First-principles data

Task: estimate the HSE06@PBE result for Na2O (sodium monoxide) [Fm-3m, No. 225].
Answer: calculated direct band gap 3.508 eV

Task: estimate the LDA result for Ba2IrO4 [I4/mmm, No. 139] (under uniaxial strain of +1.5% in the [100] direction).
Answer: unit-cell edge length c 13.03 Å, density 8.617 g cm⁻³, average nearest-neighbor distance 2.166 Å, minimum first-shell coordination distance d_min of Ir 1.960 Å, longest Ir bond length in the first coordination shell 2.029 Å and average transverse strain -0.447 %
Experiment gives unstrained Ba2IrO4 (K2NiF4-type layered perovskite, tetragonal, I4/mmm) a = 4.03, c = 13.333 Å.

Q: What does GFN1-xTB (tight binding) give for alpha-elemental tin [Fd-3m, No. 227] (at 0.5 GPa)?
A: The V/N is 34.1 Å³/atom.
In the lab, Sn (Fd-3m) at ambient pressure shows a volume of 34.19 Å³/atom (diffraction).

Task: estimate the SevenNet-l3i5 (machine-learned potential) result for SnSi2O6 [C2].
Answer: V/N 14.8 Å³/atom

Task: estimate the r2SCAN result for HfSiC2 [P3m1, No. 156].
Answer: electron band mass 0.56 m_0

Q: What does PBEsol give for Ga2AsBi [P-4m2, No. 115] (biaxial ε∥ = -1.5%, (110) plane)?
A: The calculated band gap Eg is 0.00 eV.

Task: estimate the r2SCAN result for CoPt2NiSi4 [Pm, No. 6] (under uniaxial strain of -3% in the [001] direction).
Answer: mean density of states in a window of roughly ±0.2 eV centred on EF 0.243 states/eV per atom

Q: What does PBEsol give for CsSnIBr2 [P4/mmm, No. 123] (under uniaxial strain of -2% in the [110] direction)?
A: The V/N is 41.0 Å³/atom.

Q: What does optB88-vdW give for Ba4AlGa3Si4H4 [P3m1, No. 156]?
A: The reciprocal of the direction-averaged inverse hole effective mass is 0.459 m_0.

Q: What does SevenNet-0 (machine-learned potential) give for L12 Fe3Pt [Pm-3m, No. 221]?
A: The bulk modulus is 157 GPa.

Q: What does MACE-MPA-0 (machine-learned potential) give for V2MnCoSb2 [R3m]?
A: The stiffness matrix element C44 is 61.31 GPa.

Task: estimate the r2SCAN result for InAg7O4 [R-3m, No. 166].
Answer: V/N 18.2 Å³/atom

Task: estimate the WC+SOC result for a sheet of HfZrS4.
Answer: calculated direct band gap 1.082 eV

Q: What does PBE give for Cu2InAlO4 [P-3m1, No. 164]?
A: The lowest q = 0 optical phonon frequency ν_opt (minus sign if imaginary) is 51.97 cm^-1.

Task: estimate the PBE result for GaAl2BP4 [Pm, No. 6] (biaxial ε∥ = -2%, (001) plane).
Answer: V/N 17.9 Å³/atom

Task: estimate the PBEsol result for CuSbC2O6 [R-3, No. 148] (at 3 GPa).
Answer: V/N 10.7 Å³/atom

Task: estimate the r2SCAN+rVV10 result for HfZrB2 [Pmc21, No. 26].
Answer: mean density of states in a window of roughly ±0.2 eV centred on EF 0.465 states/eV per atom

Task: estimate the PET-OMat-S (machine-learned potential) result for ZrMoWTiO8 [Pm, No. 6] (remark: doubtful: it relaxed to a cell whose proportions differ from the given one's by over 8%).
Answer: lowest q = 0 optical phonon frequency ν_opt (minus sign if imaginary) -80.30 cm^-1

Task: estimate the PBEsol result for LaLuAl2O6 [I-42m, No. 121].
Answer: enthalpy of formation -3.34 eV/atom

Q: What does rSCAN give for TiHf2SiO8 [Pm, No. 6] (remark: doubtful: it includes the strain energy of another functional's geometry)?
A: The enthalpy of formation is -3.42 eV/atom.

Q: What does PBE give for TmMnSi [Pnma, No. 62]?
A: The V/N is 17.8 Å³/atom.

Q: What does PBE+U give for KFeTe2O6 [P63mc, No. 186]?
A: The total magnetic moment per atom is 0.50 Bohr magnetons per atom.

Q: What does PET-OMat-S (machine-learned potential) give for MoFeSn [P63/mmc, No. 194]?
A: The Hill-averaged shear modulus GH is 37.99 GPa, the Hill Young's modulus EH is 105.0 GPa, the Poisson's ratio (Voigt–Reuss–Hill average) is 0.382, the vL (polycrystal) is 4.574 km/s, the S-wave velocity of the polycrystalline material is 2.000 km/s and the θD from elastic constants is 268.2 K.

Q: What does PBEsol give for CuRhAl [P3m1, No. 156]?
A: The V/N is 13.2 Å³/atom.